Calculated properties

At the DFT (PBEsol) level, MoW3Ge8 (space group Immm) shows a volume of 14.9 Å³/atom. At the MS0 level, LiMoOsAl (space group F-43m) (biaxial ε∥ = -2.4%, (001) plane) shows a volume of 13.3 Å³/atom. According to r²SCANh, Ga3AlPAs3 (space group P3m1) has a volume of 22.0 Å³/atom. At the DFT-LDA level, TaNbF8 (space group Cmmm) shows a volume of 12.1 Å³/atom. At the DFT (PBEsol) level, AlGeP (space group Cm) shows a volume of 21.3 Å³/atom. At the HSE12s level, TaV3P2 (space group I4mm) shows a volume of 13.1 Å³/atom. At the rMS-RPBEl level, Sc2AgGa (space group Fm-3m) shows a volume of 19.8 Å³/atom. At the r2SCAN meta-GGA level, Ba2AlBiO6 (space group Fm-3m) shows a volume of 13.4 Å³/atom. According to r²SCAN+SOC, Cd2Y6Ga3Si (space group I4mm) has a volume of 23.6 Å³/atom. According to r²SCAN-L, MgTi5 (space group P-6m2) has a volume of 17.9 Å³/atom. According to DFT (PBEsol), CoPtNiAl3 (space group P4mm) has a volume of 12.4 Å³/atom. At the PBEsol+D3(BJ) level, Li6OSI2 (space group Fm-3m) shows a volume of 15.9 Å³/atom. At the r²SCAN+D3(BJ) level, GaBN2 (space group P-4m2) shows a volume of 8.5 Å³/atom. According to DFT (PBEsol), TiTaSi3C5 (space group P3m1) has a volume of 11.6 Å³/atom. According to r2SCAN meta-GGA, InGa2As2Sb (space group P3m1) has a volume of 26.8 Å³/atom. At the HISS+SOC level, La4PAsSb2 (space group P2/m) (-1% axial strain in the [001] direction) shows a volume of 31.5 Å³/atom. At the r2SCAN meta-GGA level, Na3LaO3 (space group Pm-3m) shows a volume of 16.4 Å³/atom. According to LDA+U, BaZrWO6 (space group P312) has a volume of 15.2 Å³/atom. According to r2SCAN meta-GGA, CaIrSn (space group P4/nmm) (biaxial ε∥ = +1.5%, (001) plane) has a volume of 23.6 Å³/atom. According to HSE06 hybrid DFT, LiAgAt2 (space group P3m1) has a volume of 37.9 Å³/atom. At the DFT-LDA level, B2Cl3I3 (space group P-6) (at 1 gigapascals) shows a volume of 28.2 Å³/atom. At the r2SCAN meta-GGA level, Cd2ScGe (space group P4/mmm) shows a volume of 19.9 Å³/atom. According to DFT-LDA, Ag3InCu2Sn2 (space group Amm2) has a volume of 17.4 Å³/atom. Experiment gives unstrained Mo (Im-3m) a volume of 15.57 Å³/atom (diffraction). According to PET-MAD-S 1.6 (machine-learned potential), Mo (molybdenum) (space group Im-3m) (+3% axial strain in the [001] direction) has a volume of 16.0 Å³/atom. According to DFT-LDA, Heusler FeCo2Sn (space group Fm-3m) has a volume of 12.4 Å³/atom. According to MACE-MPA-0+D3(BJ) (machine-learned potential), MgBeZnSe3 (space group P3m1) has a volume of 21.8 Å³/atom. According to r2SCAN meta-GGA, Co2ZrGe2 (space group I4/mmm) (biaxial ε∥ = -1.6%, (110) plane) has a volume of 14.1 Å³/atom. According to DFT-LDA, Al2Se5 (space group C2/m) (-1% axial strain in the [010] direction) has a volume of 23.5 Å³/atom. According to PET-OMAD-S (machine-learned potential), VWN2 (space group Pmm2) has a volume of 9.3 Å³/atom. According to DFT (PBEsol), LiRbNa2Se2 (space group P4mm) has a volume of 27.3 Å³/atom. According to r²SCAN+SOC, HfZn2Ge (space group P4/mmm) has a volume of 16.0 Å³/atom. According to vdW-DF2, Mo2SeTe3 (space group Pm) (+1.5% uniaxial strain along [100]) has a volume of 28.6 Å³/atom.